Simulation summary

Q: What does PBEsol give for AlIn2N3 [P-3m1, no. 164] (-1.2% uniaxial strain along [11-20])?
A: The effective mass of electrons is 0.14 m_0.

Task: estimate the MACE-MPA-0 (machine-learned potential) result for Co4NbTi [F-43m, no. 216] (+2.4% biaxial strain in the (111) plane).
Answer: volume per atom 13.0 Å³/atom

Q: What does MACE-MPA-0 (machine-learned potential) give for AgCoSi2 [Pmc2_1, no. 26] (-2% biaxial strain in the (100) plane) (remark: doubtful: it relaxed to a cell whose proportions differ from the given one's by over 8%)?
A: The volume per atom is 13.9 Å³/atom.

Task: estimate the PBEsol result for ordered Ni2Ge0.5Si0.5 [P-6m2, no. 187] (at 7.5 GPa).
Answer: unit-cell parameter a 3.885 Å, unit-cell parameter c 4.901 Å, ρ 8.695 g/cm3, nearest-neighbor distance averaged over all atoms 2.299 Å, shortest Ge–neighbor distance in the first coordination shell 2.243 Å and largest Ge–ligand distance in the first coordination shell 2.565 Å

Q: What does optB88-vdW give for HfTiO4 [C2] (-2% biaxial strain in the (001) plane) (remark: doubtful: the cell's symmetry or starting geometry may have kept it from a lower structure)?
A: The calculated bandgap is 2.31 eV.
Measurements on HfTiO4 (orthorhombic, Pbcn) find an optical gap of 3.42 eV (nanostructure, nanocrystalline sputtered film, allowed indirect transition, optical transmission).

Task: estimate the MACE-MPA-0 (machine-learned potential) result for YSc2InN4 [P4mm].
Answer: modulus of rigidity (Hill average) 115.6 GPa, Hill-averaged Young's modulus 282.3 GPa, elastic tensor component C11 358.3 GPa, elastic tensor component C12 68.39 GPa, elastic tensor component C13 106.7 GPa and elastic tensor component C33 248.6 GPa

Q: What does PET-OMAD-S (machine-learned potential) give for TiHf2C3 [P-3m1, no. 164]?
A: The formation enthalpy is -0.95 eV per atom.

Q: What does HSE06 give for ordered Cd0.5Hg0.5CuS2 [P3m1, no. 156]?
A: The calculated bandgap is 0.00 eV.

Q: What does LDA give for beta-hafnium nitride bromide?
A: The harmonic average of the effective mass of holes over crystal directions is 0.965 m_0.

Q: What does HSE06@PBE give for BaCaOS [R3m]?
A: The calculated bandgap is 3.38 eV.

Q: What does PET-OMAD-S (machine-learned potential) give for ordered NiSi0.25Ge0.75 [Pm, no. 6] (+1% biaxial strain in the (001) plane)?
A: The strain energy per atom is 1.692 meV/atom and the ⟨σ_∥⟩ (tension positive) is 2.128 GPa.

Q: What does PBEsol give for CuCl [I41/amd] (remark: without LO-TO splitting)?
A: The top zone-centre optical mode is 401 cm⁻¹.
Experimentally, CuCl (F-43m) has a highest zone-centre phonon of 166 cm⁻¹ (4.2 K, inelastic neutron scattering).

Task: estimate the LDA result for Ni3Fe3Se8 [C2/m, no. 12] (-1.5% biaxial strain in the (001) plane).
Answer: volume per atom 14.9 Å³/atom

Q: What does LDA give for ordered Ta0.5Nb0.5Bi [Imm2, no. 44]?
A: The lowest Γ-point phonon frequency excluding acoustic modes (imaginary reported as negative) is 83.36 cm⁻¹.

Q: What does r2SCAN give for Ge2Sb2Se5 [Cm, no. 8]?
A: The ρ is 5.417 g/cm3, the nearest-neighbor distance averaged over all atoms is 2.621 Å, the unit-cell parameter a is 12.74 Å, the lattice parameter b is 5.706 Å, the unit-cell parameter c is 8.974 Å and the β (conventional cell) is 132.6 deg.

Task: estimate the r2SCAN result for In2Pt [Fm-3m, no. 225] (+2% biaxial strain in the (001) plane).
Answer: volume per atom 22.3 Å³/atom
In the lab, unstrained In2Pt (Fm-3m) shows a volume of 21.37 Å³/atom (diffraction).

Task: estimate the PET-OMat-S (machine-learned potential) result for Bi2RuFeO6 [R3].
Answer: lowest Γ-point phonon frequency excluding acoustic modes (imaginary reported as negative) 84.43 cm⁻¹

Task: estimate the GFN1-xTB (tight binding) result for MoNbSe4 [P-6m2, no. 187] (-1.2% biaxial strain in the (0001) plane) (remark: doubtful: it relaxed to a cell whose proportions differ from the given one's by over 8%).
Answer: DOS within ~0.2 eV of E_F 0.794 states/eV per atom, strain energy per atom 2.140 meV/atom and ⟨σ_∥⟩ (tension positive) -1.683 GPa

Q: What does GW (G₀W₀@PBE) give for MgSrS2 [R-3m, no. 166]?
A: The calculated minimum direct energy gap is 4.327 eV.

Q: What does PBE give for Fe3Ni3C2 [C2]?
A: The total magnetic moment per atom is 0.76 μB per atom.

Task: estimate the r2SCAN result for ordered Mg0.5Cd1.5CuO3 [P3m1, no. 156] (-0.8% biaxial strain in the (0001) plane).
Answer: volume per atom 13.5 Å³/atom

Task: estimate the PBEsol+D3(BJ) result for HgCdMgTe3 [P3m1, no. 156].
Answer: volume per atom 32.8 Å³/atom

Task: estimate the LDA result for hcp aluminum.
Answer: lowest Γ-point phonon frequency excluding acoustic modes (imaginary reported as negative) 143.7 cm⁻¹

Task: estimate the PBEsol result for an ultrathin sheet of GeS (germanium monosulfide) (-1.5% biaxial strain in its plane).
Answer: calculated bandgap 1.40 eV

Task: estimate the PBE result for HfNiO3 [R-3, no. 148] (spins ferromagnetic).
Answer: unit-cell parameter a 5.331 Å, unit-cell parameter c 13.95 Å, ρ 8.273 g/cm3 and nearest-neighbor distance averaged over all atoms 2.047 Å

Task: estimate the r2SCAN result for BaV6O16 [Amm2].
Answer: largest atomic spin magnetic moment 0.000 μB

Task: estimate the PBE result for NbVN2 [Pmmn].
Answer: volume per atom 9.8 Å³/atom

Q: What does PBE give for zinc-blende indium arsenide?
A: The volume per atom is 29.9 Å³/atom.
Experimentally, it has a volume of 27.79 Å³/atom (diffraction).

Task: estimate the PBE+D3(BJ) result for rock-salt sodium bromide.
Answer: ε_s 6.1
Experimentally, it has a static permittivity of 6.

Task: estimate the WC result for Ni2Pt3Co2Pd [P4mm, no. 99].
Answer: DOS within ~0.2 eV of E_F 1.260 states/eV per atom, spin polarization around the Fermi energy -64.07 % and largest atomic spin magnetic moment 1.915 μB

Task: estimate the RPBE result for ω-zirconium.
Answer: calculated bandgap 0.00 eV
Experimentally, it has a band gap of 0 eV (ω, a metal, no gap).

Task: estimate the MACE-MPA-0 (machine-learned potential) result for VNb4N5 [I4/mmm, no. 139].
Answer: elastic tensor component C44 54.44 GPa, Poisson's ratio (Voigt–Reuss–Hill average) 0.351, v_L (polycrystal) 7.093 km s⁻¹, aggregate shear-wave velocity V_S 3.395 km s⁻¹ and θ_D from the mean sound velocity 517.2 K